DFT results

According to PBE, pyrite-type OsSe2 has a calculated band gap of 0.0 eV.

Measurements on Bi2Hg3S2Cl8 (C2/m) find a band gap of 3.26 eV (optical measurement). According to HSE06, Bi2Hg3S2Cl8 (space group No. 12) has a calculated band gap of 3.9 eV.

In experiments on Cu2ZnGeSe4 (phase not stated), the band gap is 1.6 eV (direct). At the HSE06 with spin-orbit coupling level, stannite Cu2ZnGeSe4 (space group No. 121) (using the r²SCAN-relaxed structure) shows a calculated band gap of 0.7 eV.

Experimentally, S (Fddd) has a band gap of 2.65 eV (direct). According to rVV10, rhombohedral S (space group No. 148) has a calculated band gap of 1.7 eV.

According to r2SCAN+D3, NaInSe2 (space group R-3m) has a calculated band gap of 1.5 eV.

According to B3LYP, BaSm2ZnO5 (space group No. 62) (remark: 4f levels left out) has a calculated band gap of 5.0 eV.

Measurements on LiCl (Fm-3m) find a band gap of 9.4 eV. According to MS2, rock-salt LiCl has a calculated band gap of 7.4 eV.

According to PBE, CsYTe3O8 (space group No. 148) has a calculated band gap of 3.4 eV.

According to r2SCAN, kosmochlor (NaCrSi2O6) has a calculated band gap of 2.9 eV.

When Cs2CdGe3Se8 (P212121) is measured, the band gap is 2.49 eV (orthorhombic). At the B3LYP level, Cs2CdGe3Se8 (space group No. 19) (geometry: r2SCAN-rVV10) (remark: it relaxed far from the starting structure) shows a calculated band gap of 2.7 eV.

At the revPBE+D3 level, GdB6 (space group No. 221) shows a calculated band gap of 0.0 eV.

Experimentally, K2Sn2S5 (C2/c) has a band gap of 2.36 eV (monoclinic). According to r2SCAN0, K2Sn2S5 (space group No. 15) (geometry: r2SCAN-rVV10) has a calculated band gap of 3.3 eV.